DFT results

According to HSE06@PBE, monoclinic Mg5HgSTe2Se3 (Cm, monoclinic) has a calculated Eg^dir of 2.217 eV. Experiment gives unstrained TiCu (P4/nmm) a volume of 14.22 Å³/atom (diffraction). At the DFT-PBEsol level, gamma-TiCu (+0.75% equibiaxial strain in (001)) shows a mean atomic volume of 14.0 Å3/atom. According to DFT-PBE, orthorhombic GaInAsSb (Pmm2, orthorhombic) (-1% axial strain in the [010] direction) has a mean atomic volume of 29.7 Å3/atom. According to DFT-PBEsol, orthorhombic TiTaNbRu3 (Pmm2, orthorhombic) (at a pressure of 8 GPa) has an a of 3.022 Å, a unit-cell parameter b of 6.047 Å, a c-axis lattice parameter of 9.584 Å, a crystal density of 11.85 g/cm3, a mean nearest-neighbor separation of 2.629 Å and a min. Nb–1NN distance of 2.624 Å. At the DFT (LDA) level, an isolated sheet of P2Te2Se shows a calculated Eg^dir of 0.649 eV. At the PET-OMat-S (machine-learned potential) level, Mg3Pd3As4 (P-43m) shows a mean atomic volume of 21.5 Å3/atom. At the PET-OMat-S (machine-learned potential) level, trigonal CrTiNbN3 (P-3m1, trigonal) (P-3m1-ordered, unlike-pair fraction 33%) shows an arithmetic mean of the Voigt and Reuss shear moduli of 121.2 GPa, a Young's modulus (Voigt–Reuss–Hill average) of 313.0 GPa, a max. Γ phonon freq. (computed cell) of 588.7 cm⁻¹, a relative energy E_rel (reference: P3m1 ordering) of 0.762 meV per atom, a VRH Poisson's ratio of 0.292 and a longitudinal sound speed in the polycrystalline material of 7.881 km/s. At the DFT-PBE level, cubic Sb4Si3O12 (I-43d, cubic) shows a ΔHf of -2.03 eV atom⁻¹. When PbSe (Fm-3m) is measured, the bulk modulus is 54 GPa (cubic, from single-crystal elastic constants). According to DFT-PBEsol, rock-salt lead selenide has a bulk elastic modulus of 54 GPa. At the DFT-r2SCAN level, half-Heusler HfPtGe shows a mean atomic volume of 19.3 Å3/atom. According to DFT-PBE, trigonal Ni2CuAl (P3m1, trigonal) has a DOS within ~0.4 eV of EF of 0.600 states/eV per atom. At the DFT-r2SCAN level, CdZn (P-6m2) (remark: doubtful: it includes the strain energy of another functional's geometry) shows a ΔHf of 0.12 eV atom⁻¹. According to DFT-PBE, monoclinic Ca3Ti2SnO9 (Cm, monoclinic) has a ΔHf of -2.79 eV atom⁻¹. According to DFT-PBEsol, monoclinic AgTiS2 (C2/m, monoclinic) has a DOS within ~0.4 eV of EF of 0.388 states/eV per atom. Experiment gives FePt (P4/mmm) at ambient pressure a volume of 13.80 Å³/atom (diffraction). According to PET-OMat-S (machine-learned potential), L10 FePt (P4/mmm) (at 1.5 GPa) has a mean atomic volume of 13.9 Å3/atom. At the DFT-PBE level, monoclinic CuAuSn6Bi2 (C2, monoclinic) shows a DOS within ~0.2 eV of EF of 0.453 states/eV per atom.